DFT results

CaSO4 [I-42m] / r2SCAN / average volume per atom 13 Å3/atom; vs measured: CaSO4 (Cmcm): volume 12.72 Å³/atom (diffraction)
InNb6S8 [P-6, No. 174] / r2SCAN / magnetization M 0.0 μB per atom
K4PtTe2 [R-3m, No. 166] / r2SCAN+rVV10 / magnetization M 0.0 μB per atom
Sc13Fe2Sb3 [P-6, No. 174] / PBE / magnetization M 0.0 μB per atom
H4POCl [P1] / HSE06 / calculated energy gap 5.1 eV
KTaCl6 [C2/c] / G₀W₀@r2SCAN / calculated minimum direct gap minus fundamental gap from G0W0, excluding exciton binding 0.02 eV
beta-HfNBr / r2SCAN+D4 / average volume per atom 19 Å3/atom; vs measured: HfNBr (Pmmn): volume 21.12 Å³/atom (diffraction)
ordered Rb0.5Na0.5F [P4/mmm, No. 123] / r2SCAN / mass per unit volume 3.35 g/cm3 / cohesion energy 3.70 eV per atom
TlNbF3 [Pm-3m, No. 221] / r2SCAN / average volume per atom 17 Å3/atom
VO2(M1) / r2SCAN, under hydrostatic pressure / hydrostatic bulk modulus 217 GPa
Fe3CoPt2 [P4/mmm] / PBE / average volume per atom 13 Å3/atom
Cr3VO7(OH) [Pm] / r2SCAN / average volume per atom 9 Å3/atom
Ag4MoO4 [F-43m, No. 216] / r2SCAN / E_form -0.9 eV per atom
SrSbAs2 [C2/m, No. 12] / r2SCAN / average volume per atom 28 Å3/atom
MnP2O6 [C2/c], double counting: following, kelvin: 600 / PBEsol+DMFT at 600 K / proportion of states on the magnetic ions at the poorer edge of the DMFT band gap, defined as 0 if the gap is absent or set by a broad band 22 % / mean long-time local moment on manganese in dynamical mean-field theory 4.9 Bohr magnetons
Cs2CrTiCl6 [C2/m] / r2SCAN+rVV10 / average volume per atom 27 Å3/atom
Si2O3Cl2 [I213, No. 199] / r2SCAN / mass per unit volume 1.86 g/cm3 / energy above the convex hull of competing phases 14 meV atom⁻¹ / cohesion energy 5.37 eV per atom
Cr2BF9 [P4132, No. 213] / r2SCAN+U+rVV10 / E_form -2.9 eV per atom
LuIrSe3 [Pnma, No. 62] / HSE06 / calculated smallest direct gap 1.06 eV
LiNi7 [Fm-3m, No. 225] / r2SCAN / average volume per atom 10 Å3/atom
LiZr5Sn3 [P63/mcm, No. 193] / r2SCAN / mass per unit volume 7.02 g/cm3 / energy above the convex hull of competing phases 56 meV atom⁻¹ / cohesion energy 4.94 eV per atom / electronic density of states at the Fermi level N(E_F) 0.44 per eV per atom
LiBiO2 [P4mm] / optB86b-vdW / average volume per atom 14 Å3/atom; vs measured: LiBiO2 (Ibam): volume 14.51 Å³/atom (diffraction)
SiO2 [P21/c, No. 14] / r2SCAN+rVV10 / magnetization M 0.0 μB per atom
GdRh2 [Fd-3m, No. 227] / r2SCAN / E_form -0.7 eV per atom; vs measured: formation enthalpy -196 kJ/mol (give or take 0.017, by direct synthesis calorimetry)